DFT results

Within HSEsol, Mg3Zr4 (I4/mmm) is found to have a density of states within about 0.2 eV of the Fermi level of 0.514 states/eV per atom.
Within MS1, a neutral Cr antisite on the Li site (Cr_Li) (site 2 of 2) in orthorhombic Li5CrCl8 (Cmmm) (28 atoms per supercell) is found to have a net spin moment of the cell of 11 μB and a largest spin moment on one atom of 3.726 μB.
The (010) facet of monoclinic TaNbMoP3 (Cm) (6.5 Å thick) was studied in HSE03+SOC, where its work function equals 4.27 eV.
Rh substituting for Ge in rutile GeO2 (P42/mnm) (1 in 8) was studied in optB88-vdW, where its net spin moment of the cell equals 1 μB.
Within LDA, substitutional Ti on the Ba site (Ti_Ba) (8-fold site) in tetragonal Ba3SiO5 (I4/mcm) (sublattice concentration 1/12) (remark: doubtful: it includes the strain energy of another functional's geometry) is found to have a substitution energy of 2.72 eV.
hexagonal Ti3SiN2 (P63/mmc) was studied in r2SCAN-L, where its density of states within about 0.4 eV of the Fermi level equals 0.410 states/eV per atom.
A neutral Ga antisite on the Al site (Ga_Al) (next to 2 As and 2 P) in monoclinic Ga2Al2P3As (Pm) (32-atom supercell, referenced to the pure elements) was studied in r2SCAN, where its formation energy equals 0.39 eV.
Within PBEsol, orthorhombic TiRu3P2 (Pmc21) is found to have a volume of 13.2 Å³/atom.
Within HSE06, tetragonal Ni6SbTe2 (I4mm) is found to have a density of states within about 0.2 eV of the Fermi level of 0.373 states/eV per atom.
The (010) facet of orthorhombic Ru2CuAl3 (Cmmm) (18.7 Å thick) was studied in MACE-MPA-0 (machine-learned potential), where its surface energy equals 1.92 J/m2.
The (110) facet of cubic SrCaGe (F-43m) (7.8 Å thick) was studied in PBEsol+D3(BJ), where its work function equals 2.45 eV.
Within LDA, hexagonal Sc4CuC2Sb (P-6m2) is found to have a density of states within about 0.4 eV of the Fermi level of 0.490 states/eV per atom.
A neutral native Zn interstitial (Zn_i) in tetragonal Sr2AgZn4Ga3 (P-4m2) (30 atoms per supercell) was studied in PBEsol, where its density of states within about 0.4 eV of the Fermi level equals 0.412 states/eV per atom.
Within r2SCAN, monoclinic Li3Ti4O8 (C2/m) is found to have a lattice constant a of 8.098 Å, a lattice constant b of 8.317 Å, a lattice constant c of 5.764 Å and a β of the conventional cell of 134.2 °.
Within r2SCAN+rVV10, substitutional Cr on the S site (Cr_S) (site 2 of 3) in monoclinic HfS3 (P21/m) (sublattice concentration 1/24) (remark: doubtful: the moment doesn't fit the electron count, so bands are partly filled on this k-mesh) is found to have a net spin moment of the cell of 4.667 μB and a largest spin moment on one atom of 3.588 μB.
AlPt13Pd2 (Amm2) (close pair) was studied in BEEF-vdW (remark: doubtful: it includes the strain energy of another functional's geometry), where its interaction energy of the pair (negative for attraction) equals 0.122 eV.
triclinic AuSb2F12 (P-1) was studied in rVV10 (remark: doubtful: a missing or small moment may come from starting with too little spin, or none), where its density of states within about 0.4 eV of the Fermi level equals 0.184 states/eV per atom.
Within r2SCAN, the (110) facet of tetragonal CaY2Ru (P4/mmm) (9.6 Å thick) is found to have a mean distance to the nearest neighbour of 3.015 Å, a distance between the film's outermost nuclei of 8.201 Å and a shortest distance between two atoms of 2.716 Å.
Within r2SCAN, triclinic PdAg2GaF6 (P-1) is found to have a formation energy of -1.76 eV/atom.
Ir substituting for Co (8-fold site) in Co4Ga3Ge (P4/mmm) (1 in 16) was studied in r2SCAN (remark: doubtful), where its substitution energy equals -0.46 eV.
Within PBEsol, substitutional Cl on the Te site (Cl_Te) in tetragonal Li8N2Te (I41md) (sublattice concentration 1/4) (remark: doubtful: the moment doesn't fit the electron count, so bands are partly filled on this k-mesh) is found to have a net spin moment of the cell of 0.889 μB and a largest spin moment on one atom of 0.037 μB.
In the lab, Ni0.5Pt0.5 (alloy, Fm-3m) shows an ordered moment of 0.28 μB (for Ni, magnetic diffuse neutron scattering). L10 NiPt was studied in vdW-DF-cx, where its density of states within about 0.4 eV of the Fermi level equals 1.554 states/eV per atom, its spin polarisation near the Fermi level equals -32.05 % and its largest spin moment on one atom equals 0.694 μB.
tetragonal WMo2Ga (P42/mmc) was studied in r2SCAN, where its density equals 12.22 g/cm³, its mean distance to the nearest neighbour equals 2.542 Å, its lattice constant a equals 4.927 Å, its lattice constant c equals 4.988 Å and its mean distance from Ga to its 12 nearest neighbours equals 2.766 Å.
Within LDA, a 2D slab of monoclinic VSn3S3Se5 (Pm) (1 monolayer) (remark: doubtful) is found to have a work function of 5.78 eV.
The (110) facet of orthorhombic NaO (Cmce) (8.6 Å thick) was studied in r2SCAN+D3(BJ)-ATM, where its electron affinity equals 0.92 eV.
Within WC, substitutional Sn on the P site (Sn_P) in hexagonal Cu3P (P63cm) (sublattice concentration 1/6) (remark: doubtful: it includes the strain energy of another functional's geometry) is found to have a substitution energy of 0.89 eV.
orthorhombic Co5Pt6Ni (Immm) was studied in r2SCAN, where its lattice constant a equals 3.816 Å, its lattice constant b equals 7.354 Å and its lattice constant c equals 11.43 Å.
As measured, GeS2 (Fdd2) has a = 11.66, b = 22.34, c = 6.86 Å (diffraction, on the paper's own axes) and a density of 2.94 g/cm³ (orthorhombic, 287 K). Within r2SCAN, orthorhombic GeS2 (Fdd2) is found to have a lattice constant a of 11.30 Å, a lattice constant b of 22.69 Å, a lattice constant c of 7.796 Å, a density of 2.725 g/cm³, a mean distance to the nearest neighbour of 2.226 Å and a shortest distance between two atoms of 2.223 Å.
Within HSE06, substitutional Ti on the Sc site (Ti_Sc) in orthorhombic CsSc2F7 (Cmmm) (sublattice concentration 1/8) is found to have a calculated widest gap near the Fermi level of 3.754 eV, a calculated gap between filled and empty levels of 3.522 eV, a net spin moment of the cell of 1 μB and a largest spin moment on one atom of 0.796 μB.
Within HSE06, a neutral P-on-Ga antisite (site 5 of 8) in Ga8P3As5 (R3m) (48-atom cell, from the pure elements) (remark: doubtful: it includes the strain energy of another functional's geometry) is found to have a formation energy of 3.19 eV.
Substitutional Se on the Ta site (Se_Ta) in 1T-TaS2 (sublattice concentration 1/9) was studied in r2SCAN+D3(BJ), where its lattice constant a equals 3.398 Å, its lattice constant c equals 5.878 Å, its mean distance from the doped site to its 6 nearest neighbours equals 2.432 Å and its change in volume per atom equals 1.340 %.
cubic CrIr3 (Pm-3m) was studied in PBEsol, where its density of states within about 0.2 eV of the Fermi level equals 0.711 states/eV per atom, its mean Fermi velocity equals 5.639 10⁵ m/s, its spin polarisation near the Fermi level equals 40.57 % and its largest spin moment on one atom equals 1.637 μB.